Calculated properties

Experimentally, MgTe (β, wurtzite, P63mc) has a static permittivity of 6.1. Within DFT (PBE), zinc-blende MgTe is found to have a static dielectric constant of 8.0.
Within DFT (PBE), As1 Li4 P3 Zn4 [P-43m] (remark: doubtful) is found to have a static dielectric constant of 16.9.
Mo1 Se1 Te1 [R3m] was studied in PBE+D3(BJ), where its static dielectric constant equals 17.9.
In experiments on AlN (F-43m), the static permittivity is 8.07 (film, from the ellipsometric dielectric function). Within DFT (PBE), AlN [F-43m] is found to have a static dielectric constant of 8.6.
Br2 Cl1 La1 [Pm] was studied in r2SCAN+D3(BJ), where its static dielectric constant equals 9.3.
Within DFT-LDA, Al3 As1 Sb2 [Imm2] (remark: doubtful) is found to have a static dielectric constant of 12.9.
Al1 Cd1 In1 O4 [R3m] was studied in DFT (PBE) (remark: doubtful), where its static dielectric constant equals 10.9.
Experimentally, NaTaO3 (Pnma) has a static permittivity of 113.8 (polycrystal, microwave measurement at 3.52 GHz). NaTaO3 [R-3] was studied in DFT (PBEsol), where its static dielectric constant equals 12.4.